{"formula": "Cd3Zn2STe4", "sg": "Cm", "xc": "PET-MAD-S 1.6 (machine-learned potential)", "average volume per atom [Å3/atom]": 30}
{"formula": "TaSe2", "sg": "R-3m", "case": "-1.5% uniaxial strain along [11-20]", "experiment": "unstrained TaSe2 (P63/mmc): volume = 21.67 Å³/atom (diffraction)", "xc": "r2SCAN+D3(BJ)", "average volume per atom [Å3/atom]": 22}
{"formula": "tetragonal RbNa2SbO4", "sg": "I-42m, No. 121", "case": "+3% biaxial strain parallel to (001)", "xc": "r2SCAN+D3(BJ)", "average volume per atom [Å3/atom]": 17}
{"formula": "rhombohedral HAlO2", "sg": "R3m, No. 160", "experiment": "HAlO2 (Pnma): volume = 7.38 Å³/atom (diffraction)", "xc": "SCAN+rVV10", "average volume per atom [Å3/atom]": 8}
{"formula": "triclinic ordered GaAlTe2.5Se0.5", "sg": "P1, No. 1", "xc": "PET-MAD-S 1.6+D3(BJ) (machine-learned potential)", "average volume per atom [Å3/atom]": 30}
{"formula": "tetragonal LaZnGe", "sg": "P4/nmm, No. 129", "xc": "HSE06 hybrid DFT", "average volume per atom [Å3/atom]": 24}
{"formula": "monoclinic GeSiN2O", "sg": "Cm, No. 8", "case": "+1.5% biaxial strain parallel to (001)", "xc": "r2SCAN meta-GGA", "average volume per atom [Å3/atom]": 13}
{"formula": "hexagonal KAs4O6I", "sg": "P6/mmm, No. 191", "experiment": "volume = 18.45 Å³/atom (diffraction)", "xc": "PET-MAD-S 1.6 (machine-learned potential)", "average volume per atom [Å3/atom]": 19}